Calculated properties

[r²SCAN+rVV10] Ga₂BiP (I4̄2d, No. 122): a-axis lattice thermal conductivity at 300 K (r2SCAN, phonon BTE) = 13.12 W m-1 K-1, κL along b at 300 K (r2SCAN, phonon BTE) = 13.12 W m-1 K-1, κph ∥ c (300 K, BTE, r2SCAN) = 10.81 W m-1 K-1, Λ at κ_cum/κL = 0.5 (r2SCAN phonon BTE, 300 K) = 237.1 nm, average LTC at 300 K excluding isotope scattering, from r2SCAN Boltzmann transport calculations = 12.50 W m-1 K-1, four-phonon scattering fraction for heat-carrying modes at 300 K from the Boltzmann transport equation with r2SCAN = 12.7 %
[r2SCAN] wurtsalt ZnZrN₂ (P3m1, No. 156): a-axis lattice thermal conductivity at 300 K (r2SCAN, phonon BTE) = 8.28 W m-1 K-1, κL along b at 300 K (r2SCAN, phonon BTE) = 8.28 W m-1 K-1, κph ∥ c (300 K, BTE, r2SCAN) = 7.34 W m-1 K-1, Λ at κ_cum/κL = 0.5 (r2SCAN phonon BTE, 300 K) = 20.9 nm, average LTC at 300 K excluding isotope scattering, from r2SCAN Boltzmann transport calculations = 8.15 W m-1 K-1, four-phonon scattering fraction for heat-carrying modes at 300 K from the Boltzmann transport equation with r2SCAN = 9.8 %
[r2SCAN] Mg₂ZnO₃ (P3̄m1, No. 164): a-axis lattice thermal conductivity at 300 K (r2SCAN, phonon BTE) = 14.34 W m-1 K-1, κL along b at 300 K (r2SCAN, phonon BTE) = 14.34 W m-1 K-1, κph ∥ c (300 K, BTE, r2SCAN) = 9.06 W m-1 K-1, Λ at κ_cum/κL = 0.5 (r2SCAN phonon BTE, 300 K) = 13.1 nm, average LTC at 300 K excluding isotope scattering, from r2SCAN Boltzmann transport calculations = 13.05 W m-1 K-1, four-phonon scattering fraction for heat-carrying modes at 300 K from the Boltzmann transport equation with r2SCAN = 8.9 %
[r2SCAN] KPt₂Se₃ (R3̄m, No. 166): a-axis lattice thermal conductivity at 300 K (r2SCAN, phonon BTE) = 4.04 W m-1 K-1, κL along b at 300 K (r2SCAN, phonon BTE) = 4.04 W m-1 K-1, κph ∥ c (300 K, BTE, r2SCAN) = 0.64 W m-1 K-1, Λ at κ_cum/κL = 0.5 (r2SCAN phonon BTE, 300 K) = 46.7 nm, average LTC at 300 K excluding isotope scattering, from r2SCAN Boltzmann transport calculations = 2.97 W m-1 K-1, four-phonon scattering fraction for heat-carrying modes at 300 K from the Boltzmann transport equation with r2SCAN = 10.4 %
[r2SCAN] CaBiO₃ (R3, No. 146): a-axis lattice thermal conductivity at 300 K (r2SCAN, phonon BTE) = 3.81 W m-1 K-1, κL along b at 300 K (r2SCAN, phonon BTE) = 3.81 W m-1 K-1, κph ∥ c (300 K, BTE, r2SCAN) = 3.30 W m-1 K-1, Λ at κ_cum/κL = 0.5 (r2SCAN phonon BTE, 300 K) = 53.7 nm, average LTC at 300 K excluding isotope scattering, from r2SCAN Boltzmann transport calculations = 3.64 W m-1 K-1, four-phonon scattering fraction for heat-carrying modes at 300 K from the Boltzmann transport equation with r2SCAN = 6.9 %
[r2SCAN] NiSnO₃ (R3̄, No. 148) (remark: without scattering by spins): a-axis lattice thermal conductivity at 300 K (r2SCAN, phonon BTE) = 13.16 W m-1 K-1, κL along b at 300 K (r2SCAN, phonon BTE) = 13.16 W m-1 K-1, κph ∥ c (300 K, BTE, r2SCAN) = 14.35 W m-1 K-1, average LTC at 300 K excluding isotope scattering, from r2SCAN Boltzmann transport calculations = 13.85 W m-1 K-1, max. principal κL (300 K, BTE, r2SCAN) = 14.35 W m-1 K-1
[r²SCAN+rVV10] CdMnGa₄S₈ (P4̄, No. 81) (remark: without scattering by spins): a-axis lattice thermal conductivity at 300 K (r2SCAN, phonon BTE) = 6.86 W m-1 K-1, κL along b at 300 K (r2SCAN, phonon BTE) = 6.86 W m-1 K-1, κph ∥ c (300 K, BTE, r2SCAN) = 7.48 W m-1 K-1, average LTC at 300 K excluding isotope scattering, from r2SCAN Boltzmann transport calculations = 7.19 W m-1 K-1, max. principal κL (300 K, BTE, r2SCAN) = 7.48 W m-1 K-1
[r2SCAN] chalcopyrite LiGaTe₂ (I4̄2d, No. 122): a-axis lattice thermal conductivity at 300 K (r2SCAN, phonon BTE) = 5.75 W m-1 K-1, κL along b at 300 K (r2SCAN, phonon BTE) = 5.75 W m-1 K-1, κph ∥ c (300 K, BTE, r2SCAN) = 8.11 W m-1 K-1, Λ at κ_cum/κL = 0.5 (r2SCAN phonon BTE, 300 K) = 130.3 nm, average LTC at 300 K excluding isotope scattering, from r2SCAN Boltzmann transport calculations = 6.75 W m-1 K-1, four-phonon scattering fraction for heat-carrying modes at 300 K from the Boltzmann transport equation with r2SCAN = 19.0 %
[r2SCAN] Be₂Sn₂As₃P (C2, No. 5): a-axis lattice thermal conductivity at 300 K (r2SCAN, phonon BTE) = 23.48 W m-1 K-1, κL along b at 300 K (r2SCAN, phonon BTE) = 24.75 W m-1 K-1, κph ∥ c (300 K, BTE, r2SCAN) = 24.61 W m-1 K-1, Λ at κ_cum/κL = 0.5 (r2SCAN phonon BTE, 300 K) = 358.7 nm, average LTC at 300 K excluding isotope scattering, from r2SCAN Boltzmann transport calculations = 25.82 W m-1 K-1, four-phonon scattering fraction for heat-carrying modes at 300 K from the Boltzmann transport equation with r2SCAN = 5.9 %
[r2SCAN] δ′-SrSiO₃: a-axis lattice thermal conductivity at 300 K (r2SCAN, phonon BTE) = 2.31 W m-1 K-1, κL along b at 300 K (r2SCAN, phonon BTE) = 2.21 W m-1 K-1, κph ∥ c (300 K, BTE, r2SCAN) = 2.22 W m-1 K-1, Λ at κ_cum/κL = 0.5 (r2SCAN phonon BTE, 300 K) = 24.2 nm, average LTC at 300 K excluding isotope scattering, from r2SCAN Boltzmann transport calculations = 2.17 W m-1 K-1, four-phonon scattering fraction for heat-carrying modes at 300 K from the Boltzmann transport equation with r2SCAN = 13.0 %
[r2SCAN] half-Heusler YPdSb (F-43m): a-axis lattice thermal conductivity at 300 K (r2SCAN, phonon BTE) = 7.14 W m-1 K-1, κL along b at 300 K (r2SCAN, phonon BTE) = 7.14 W m-1 K-1, κph ∥ c (300 K, BTE, r2SCAN) = 7.14 W m-1 K-1, Λ at κ_cum/κL = 0.5 (r2SCAN phonon BTE, 300 K) = 28.1 nm, average LTC at 300 K excluding isotope scattering, from r2SCAN Boltzmann transport calculations = 7.31 W m-1 K-1, four-phonon scattering fraction for heat-carrying modes at 300 K from the Boltzmann transport equation with r2SCAN = 9.6 %; vs expt.: thermal conductivity 2.4 W/(m K) (300 K, lattice part)
[r2SCAN] RbPO3 (P21/c): a-axis lattice thermal conductivity at 300 K (r2SCAN, phonon BTE) = 1.07 W m-1 K-1, κL along b at 300 K (r2SCAN, phonon BTE) = 4.03 W m-1 K-1, κph ∥ c (300 K, BTE, r2SCAN) = 1.12 W m-1 K-1, Λ at κ_cum/κL = 0.5 (r2SCAN phonon BTE, 300 K) = 5.8 nm, average LTC at 300 K excluding isotope scattering, from r2SCAN Boltzmann transport calculations = 2.13 W m-1 K-1, four-phonon scattering fraction for heat-carrying modes at 300 K from the Boltzmann transport equation with r2SCAN = 20.0 %
[r²SCAN+rVV10] Sr₄TiN₄ (P1̄, No. 2): a-axis lattice thermal conductivity at 300 K (r2SCAN, phonon BTE) = 2.98 W m-1 K-1, κL along b at 300 K (r2SCAN, phonon BTE) = 2.70 W m-1 K-1, κph ∥ c (300 K, BTE, r2SCAN) = 2.69 W m-1 K-1, Λ at κ_cum/κL = 0.5 (r2SCAN phonon BTE, 300 K) = 38.9 nm, average LTC at 300 K excluding isotope scattering, from r2SCAN Boltzmann transport calculations = 2.87 W m-1 K-1, four-phonon scattering fraction for heat-carrying modes at 300 K from the Boltzmann transport equation with r2SCAN = 7.8 %
[r²SCAN+rVV10] PS₂ (P2₁, No. 4): a-axis lattice thermal conductivity at 300 K (r2SCAN, phonon BTE) = 1.59 W m-1 K-1, κL along b at 300 K (r2SCAN, phonon BTE) = 0.97 W m-1 K-1, κph ∥ c (300 K, BTE, r2SCAN) = 1.63 W m-1 K-1, Λ at κ_cum/κL = 0.5 (r2SCAN phonon BTE, 300 K) = 18.1 nm, average LTC at 300 K excluding isotope scattering, from r2SCAN Boltzmann transport calculations = 1.49 W m-1 K-1, four-phonon scattering fraction for heat-carrying modes at 300 K from the Boltzmann transport equation with r2SCAN = 8.9 %
[r2SCAN] LiScO2 (R-3m): a-axis lattice thermal conductivity at 300 K (r2SCAN, phonon BTE) = 6.03 W m-1 K-1, κL along b at 300 K (r2SCAN, phonon BTE) = 6.03 W m-1 K-1, κph ∥ c (300 K, BTE, r2SCAN) = 3.65 W m-1 K-1, Λ at κ_cum/κL = 0.5 (r2SCAN phonon BTE, 300 K) = 6.0 nm, average LTC at 300 K excluding isotope scattering, from r2SCAN Boltzmann transport calculations = 5.26 W m-1 K-1, four-phonon scattering fraction for heat-carrying modes at 300 K from the Boltzmann transport equation with r2SCAN = 26.0 %
[r²SCAN+rVV10] Ca₂AsI (R3̄m, No. 166): a-axis lattice thermal conductivity at 300 K (r2SCAN, phonon BTE) = 2.87 W m-1 K-1, κL along b at 300 K (r2SCAN, phonon BTE) = 2.87 W m-1 K-1, κph ∥ c (300 K, BTE, r2SCAN) = 1.60 W m-1 K-1, Λ at κ_cum/κL = 0.5 (r2SCAN phonon BTE, 300 K) = 11.0 nm, average LTC at 300 K excluding isotope scattering, from r2SCAN Boltzmann transport calculations = 2.46 W m-1 K-1, four-phonon scattering fraction for heat-carrying modes at 300 K from the Boltzmann transport equation with r2SCAN = 13.4 %
[r2SCAN] MgZrO₃ (R3c, No. 161): a-axis lattice thermal conductivity at 300 K (r2SCAN, phonon BTE) = 10.26 W m-1 K-1, κL along b at 300 K (r2SCAN, phonon BTE) = 10.26 W m-1 K-1, κph ∥ c (300 K, BTE, r2SCAN) = 11.27 W m-1 K-1, Λ at κ_cum/κL = 0.5 (r2SCAN phonon BTE, 300 K) = 50.8 nm, average LTC at 300 K excluding isotope scattering, from r2SCAN Boltzmann transport calculations = 10.74 W m-1 K-1, four-phonon scattering fraction for heat-carrying modes at 300 K from the Boltzmann transport equation with r2SCAN = 3.4 %
[r2SCAN] Ba₂Ca(BO₃)₂ (C2/m, No. 12): a-axis lattice thermal conductivity at 300 K (r2SCAN, phonon BTE) = 3.22 W m-1 K-1, κL along b at 300 K (r2SCAN, phonon BTE) = 2.44 W m-1 K-1, κph ∥ c (300 K, BTE, r2SCAN) = 2.24 W m-1 K-1, Λ at κ_cum/κL = 0.5 (r2SCAN phonon BTE, 300 K) = 17.2 nm, average LTC at 300 K excluding isotope scattering, from r2SCAN Boltzmann transport calculations = 2.67 W m-1 K-1, four-phonon scattering fraction for heat-carrying modes at 300 K from the Boltzmann transport equation with r2SCAN = 12.9 %
[r²SCAN+rVV10] GaSn₂Sb (I4̄2d, No. 122) (remark: without scattering by electrons; metallic, and in good metals electrons carry most of the heat; the lattice part leaves out scattering by electrons, so may be too high): a-axis lattice thermal conductivity at 300 K (r2SCAN, phonon BTE) = 12.58 W m-1 K-1, κL along b at 300 K (r2SCAN, phonon BTE) = 12.58 W m-1 K-1, κph ∥ c (300 K, BTE, r2SCAN) = 11.63 W m-1 K-1, average LTC at 300 K excluding isotope scattering, from r2SCAN Boltzmann transport calculations = 12.54 W m-1 K-1, max. principal κL (300 K, BTE, r2SCAN) = 12.58 W m-1 K-1
[r²SCAN+rVV10] AgCuSe₂ (C2/m, No. 12) (remark: without scattering by electrons; metallic, and in good metals electrons carry most of the heat; the lattice part leaves out scattering by electrons, so may be too high): a-axis lattice thermal conductivity at 300 K (r2SCAN, phonon BTE) = 0.92 W m-1 K-1, κL along b at 300 K (r2SCAN, phonon BTE) = 2.39 W m-1 K-1, κph ∥ c (300 K, BTE, r2SCAN) = 1.54 W m-1 K-1, average LTC at 300 K excluding isotope scattering, from r2SCAN Boltzmann transport calculations = 1.61 W m-1 K-1, max. principal κL (300 K, BTE, r2SCAN) = 2.39 W m-1 K-1
[r²SCAN+rVV10] AgCuZnGeTe₄ (I4̄, No. 82) (remark: without scattering by electrons): a-axis lattice thermal conductivity at 300 K (r2SCAN, phonon BTE) = 3.40 W m-1 K-1, κL along b at 300 K (r2SCAN, phonon BTE) = 3.40 W m-1 K-1, κph ∥ c (300 K, BTE, r2SCAN) = 2.82 W m-1 K-1, average LTC at 300 K excluding isotope scattering, from r2SCAN Boltzmann transport calculations = 3.24 W m-1 K-1, max. principal κL (300 K, BTE, r2SCAN) = 3.40 W m-1 K-1
[r2SCAN] Al2Sn2S5 (Pna21): a-axis lattice thermal conductivity at 300 K (r2SCAN, phonon BTE) = 1.33 W m-1 K-1, κL along b at 300 K (r2SCAN, phonon BTE) = 1.70 W m-1 K-1, κph ∥ c (300 K, BTE, r2SCAN) = 1.40 W m-1 K-1, Λ at κ_cum/κL = 0.5 (r2SCAN phonon BTE, 300 K) = 37.6 nm, average LTC at 300 K excluding isotope scattering, from r2SCAN Boltzmann transport calculations = 1.49 W m-1 K-1, four-phonon scattering fraction for heat-carrying modes at 300 K from the Boltzmann transport equation with r2SCAN = 10.1 %
[r2SCAN] BaCuScS₃ (Cmcm, No. 63): a-axis lattice thermal conductivity at 300 K (r2SCAN, phonon BTE) = 4.32 W m-1 K-1, κL along b at 300 K (r2SCAN, phonon BTE) = 2.37 W m-1 K-1, κph ∥ c (300 K, BTE, r2SCAN) = 2.77 W m-1 K-1, Λ at κ_cum/κL = 0.5 (r2SCAN phonon BTE, 300 K) = 17.1 nm, average LTC at 300 K excluding isotope scattering, from r2SCAN Boltzmann transport calculations = 3.18 W m-1 K-1, four-phonon scattering fraction for heat-carrying modes at 300 K from the Boltzmann transport equation with r2SCAN = 8.7 %
[r²SCAN+rVV10] Mg₃ZnSe₄ (P4̄3m, No. 215): a-axis lattice thermal conductivity at 300 K (r2SCAN, phonon BTE) = 15.57 W m-1 K-1, κL along b at 300 K (r2SCAN, phonon BTE) = 15.57 W m-1 K-1, κph ∥ c (300 K, BTE, r2SCAN) = 15.57 W m-1 K-1, Λ at κ_cum/κL = 0.5 (r2SCAN phonon BTE, 300 K) = 123.3 nm, average LTC at 300 K excluding isotope scattering, from r2SCAN Boltzmann transport calculations = 16.57 W m-1 K-1, r2SCAN+rVV10 four-phonon scattering fraction for heat-carrying modes at 300 K = 15.9 %
[r²SCAN+rVV10] orthorhombic MgSiN₂: a-axis lattice thermal conductivity at 300 K (r2SCAN, phonon BTE) = 54.50 W m-1 K-1, κL along b at 300 K (r2SCAN, phonon BTE) = 62.61 W m-1 K-1, κph ∥ c (300 K, BTE, r2SCAN) = 61.64 W m-1 K-1, Λ at κ_cum/κL = 0.5 (r2SCAN phonon BTE, 300 K) = 220.6 nm, average LTC at 300 K excluding isotope scattering, from r2SCAN Boltzmann transport calculations = 62.41 W m-1 K-1, four-phonon scattering fraction for heat-carrying modes at 300 K from the Boltzmann transport equation with r2SCAN = 2.2 %; vs expt.: thermal conductivity 23 W/(m K) (ceramic, 300 K)
[r²SCAN+rVV10] InAl₂P₃ (Cc, No. 9): a-axis lattice thermal conductivity at 300 K (r2SCAN, phonon BTE) = 25.29 W m-1 K-1, κL along b at 300 K (r2SCAN, phonon BTE) = 22.31 W m-1 K-1, κph ∥ c (300 K, BTE, r2SCAN) = 26.43 W m-1 K-1, Λ at κ_cum/κL = 0.5 (r2SCAN phonon BTE, 300 K) = 600.4 nm, average LTC at 300 K excluding isotope scattering, from r2SCAN Boltzmann transport calculations = 24.84 W m-1 K-1, four-phonon scattering fraction for heat-carrying modes at 300 K from the Boltzmann transport equation with r2SCAN = 6.4 %
[r2SCAN] LiSbO₃ (R3c, No. 161): a-axis lattice thermal conductivity at 300 K (r2SCAN, phonon BTE) = 15.62 W m-1 K-1, κL along b at 300 K (r2SCAN, phonon BTE) = 15.62 W m-1 K-1, κph ∥ c (300 K, BTE, r2SCAN) = 22.45 W m-1 K-1, Λ at κ_cum/κL = 0.5 (r2SCAN phonon BTE, 300 K) = 50.8 nm, average LTC at 300 K excluding isotope scattering, from r2SCAN Boltzmann transport calculations = 18.11 W m-1 K-1, four-phonon scattering fraction for heat-carrying modes at 300 K from the Boltzmann transport equation with r2SCAN = 8.0 %
[r2SCAN] BaAl2O(BO3)2 (R32): a-axis lattice thermal conductivity at 300 K (r2SCAN, phonon BTE) = 1.68 W m-1 K-1, κL along b at 300 K (r2SCAN, phonon BTE) = 1.68 W m-1 K-1, κph ∥ c (300 K, BTE, r2SCAN) = 0.92 W m-1 K-1, Λ at κ_cum/κL = 0.5 (r2SCAN phonon BTE, 300 K) = 1.2 nm, average LTC at 300 K excluding isotope scattering, from r2SCAN Boltzmann transport calculations = 1.43 W m-1 K-1, four-phonon scattering fraction for heat-carrying modes at 300 K from the Boltzmann transport equation with r2SCAN = 44.2 %
[r2SCAN] CaTi₂O₅ (Pmmn, No. 59): a-axis lattice thermal conductivity at 300 K (r2SCAN, phonon BTE) = 8.70 W m-1 K-1, κL along b at 300 K (r2SCAN, phonon BTE) = 4.92 W m-1 K-1, κph ∥ c (300 K, BTE, r2SCAN) = 4.40 W m-1 K-1, Λ at κ_cum/κL = 0.5 (r2SCAN phonon BTE, 300 K) = 11.5 nm, average LTC at 300 K excluding isotope scattering, from r2SCAN Boltzmann transport calculations = 6.05 W m-1 K-1, four-phonon scattering fraction for heat-carrying modes at 300 K from the Boltzmann transport equation with r2SCAN = 6.9 %
[r2SCAN] BaSr2OsO6(O2) (P2/m): a-axis lattice thermal conductivity at 300 K (r2SCAN, phonon BTE) = 2.59 W m-1 K-1, κL along b at 300 K (r2SCAN, phonon BTE) = 3.48 W m-1 K-1, κph ∥ c (300 K, BTE, r2SCAN) = 2.36 W m-1 K-1, Λ at κ_cum/κL = 0.5 (r2SCAN phonon BTE, 300 K) = 10.4 nm, average LTC at 300 K excluding isotope scattering, from r2SCAN Boltzmann transport calculations = 2.84 W m-1 K-1, four-phonon scattering fraction for heat-carrying modes at 300 K from the Boltzmann transport equation with r2SCAN = 8.0 %
[r2SCAN] Mg₂SnSiAs₄ (I4̄, No. 82): a-axis lattice thermal conductivity at 300 K (r2SCAN, phonon BTE) = 14.23 W m-1 K-1, κL along b at 300 K (r2SCAN, phonon BTE) = 14.23 W m-1 K-1, κph ∥ c (300 K, BTE, r2SCAN) = 14.31 W m-1 K-1, Λ at κ_cum/κL = 0.5 (r2SCAN phonon BTE, 300 K) = 223.1 nm, average LTC at 300 K excluding isotope scattering, from r2SCAN Boltzmann transport calculations = 14.56 W m-1 K-1, four-phonon scattering fraction for heat-carrying modes at 300 K from the Boltzmann transport equation with r2SCAN = 9.0 %
[r2SCAN] Cu₂MgSiS₄ (Pmn2₁, No. 31): a-axis lattice thermal conductivity at 300 K (r2SCAN, phonon BTE) = 5.33 W m-1 K-1, κL along b at 300 K (r2SCAN, phonon BTE) = 4.15 W m-1 K-1, κph ∥ c (300 K, BTE, r2SCAN) = 4.91 W m-1 K-1, Λ at κ_cum/κL = 0.5 (r2SCAN phonon BTE, 300 K) = 134.9 nm, average LTC at 300 K excluding isotope scattering, from r2SCAN Boltzmann transport calculations = 4.82 W m-1 K-1, four-phonon scattering fraction for heat-carrying modes at 300 K from the Boltzmann transport equation with r2SCAN = 12.0 %